DFT (PBEsol) predicts that In2GaN3 (indium gallium nitride) [I4/mmm, #139] (fixed Sc2GaN3 cell) has a C13 of 182.6 GPa, a C33 of 452.5 GPa, a C44 of 148.8 GPa, an isotropic Poisson ratio (VRH) of 0.277, a longitudinal wave velocity of the polycrystalline aggregate of 7.241 km s⁻¹ and an isotropic aggregate V_S of 4.024 km s⁻¹.

r2SCAN meta-GGA predicts that SnGeSi4 [P3m1, #156] has a C13 of 34.27 GPa, a C33 of 175.0 GPa, a C44 of 49.91 GPa, an isotropic Poisson ratio (VRH) of 0.215, an estimated Vickers hardness (empirical correlation) of 8.395 GPa and a longitudinal wave velocity of the polycrystalline aggregate of 6.442 km s⁻¹.

r2SCAN meta-GGA gives CaMg2Sb2 (calcium magnesium antimonide) [P-3m1, #164] (fixed CaMg2Bi2 cell) a C13 of 14.36 GPa, a C33 of 63.99 GPa, a C44 of 24.56 GPa, an isotropic Poisson ratio (VRH) of 0.198, a longitudinal wave velocity of the polycrystalline aggregate of 4.310 km s⁻¹ and an isotropic aggregate V_S of 2.644 km s⁻¹. As measured, unstrained CaMg2Sb2 (P-3m1) has a longitudinal speed of sound of 4.33 km/s (polycrystal) and a transverse speed of sound of 2.716 km/s (polycrystal).

DFT (PBEsol) predicts that GeTi2SnO6 [P4/mmm, #123] has a C13 of 125.2 GPa, a C33 of 329.9 GPa and a C44 of 76.56 GPa.

r2SCAN meta-GGA predicts that InBPSb [R3m, #160] has a C13 of 34.48 GPa, a C33 of 189.4 GPa, a C44 of 39.82 GPa, an isotropic Poisson ratio (VRH) of 0.236, an estimated Vickers hardness (empirical correlation) of 7.416 GPa and a longitudinal wave velocity of the polycrystalline aggregate of 5.190 km s⁻¹.

PBE+D3(BJ) predicts that Ga4TeSeS2 [P3m1, #156] has a C13 of 11.47 GPa, a C33 of 35.75 GPa and a C44 of 11.12 GPa.

PW91 predicts that Mg3SSeTe [P3m1, #156] has a C13 of 27.74 GPa, a C33 of 72.12 GPa, a C44 of 13.15 GPa, an isotropic Poisson ratio (VRH) of 0.335, a longitudinal wave velocity of the polycrystalline aggregate of 4.566 km s⁻¹ and an isotropic aggregate V_S of 2.273 km s⁻¹.

AM05 predicts that NaCaLaBr6 [P312] has a C13 of 20.56 GPa, a C33 of 30.97 GPa and a C44 of 12.90 GPa.